Crystal  Symmetry  Case  Method  Remark  Highest zone-center phonon frequency [cm⁻¹]  measured
CaHfN2  P4/nmm  -  PBEsol  without LO-TO splitting  756  -
RbMoF6  #148  -  PBEsol  without LO-TO splitting  658  -
TiNbAl  #194  -  HSE06  without LO-TO splitting  367  -
Ag2HfCl6  #148  -  r²SCAN  without LO-TO splitting  330  -
Sr3CaSe8  P2  +0.8% uniaxial strain along [001]  HSE06  without LO-TO splitting  263  -
Li2AlIrO4  #10  +2% biaxial strain in the (100) plane, other dimensions held  PBEsol  without LO-TO splitting  587  -
CsK2Bi  #225  -  r²SCAN  without LO-TO splitting  104  -
CaZn2WO6  #146  -  r²SCAN  without LO-TO splitting  826  -
NiAgCu3  #44  -3% biaxial strain in the (001) plane  EAM (force field)  without LO-TO splitting  265  -
NiAs-type BaO  #194  -  PET-OMAD-S+D3(BJ) (machine-learned potential)  without LO-TO splitting  429  BaO (Fm-3m): highest zone-centre phonon 146 cm⁻¹ (infrared TO mode)
Ni2Cu2Sn  #107  -  HSE06  without LO-TO splitting  221  -
CaCo2SiSn  #107  -  r²SCAN  without LO-TO splitting  401  -